Simulation summary

Sn2Te [P63/mmc] by HSE03 -> volume 29.9 Å^3/atom
monoclinic Al1 Fe5 [C2/m], ferromagnetically ordered by GGA-PBEsol -> volume 11.3 Å^3/atom
triclinic ordered Ir2Te1.25S1.75 [P1], +2.4% (001) biaxial strain by GGA-PBEsol -> volume 19.0 Å^3/atom
orthorhombic Au1 Fe1 Pd3 [Cmcm] by r²SCAN+rVV10 -> volume 14.8 Å^3/atom
tetragonal Co4 Cu1 Rh1 Ti2 [P4/mmm], at p = 10 GPa by GGA-PBEsol -> volume 11.2 Å^3/atom
orthorhombic Ga1 Mn5 [Cmmm], -0.5% (001) biaxial strain by GGA-PBEsol -> volume 11.0 Å^3/atom
tetragonal As3 Pb1 Pd4 Sr2 [P-4m2], -2.25% (110) biaxial strain by MACE-MPA-0 (machine-learned potential) -> volume 21.2 Å^3/atom
monoclinic Ge1 O8 Si2 Zr1 [Pm] by GGA-PBEsol -> volume 9.4 Å^3/atom
triclinic C14H12N2O4 [P-1] by PET-OMAD-S+D3(BJ) (machine-learned potential) -> volume 9.0 Å^3/atom [experiment: volume = 9.58 Å³/atom (150 K, diffraction)]
orthorhombic Al1 Ga2 N3 [F222] by r²SCAN -> volume 11.1 Å^3/atom
hexagonal RbCdCO3H [P-6m2] by GGA-PBEsol -> volume 14.2 Å^3/atom
monoclinic I1 O1 Sc1 [C2/m] by LDA -> volume 21.2 Å^3/atom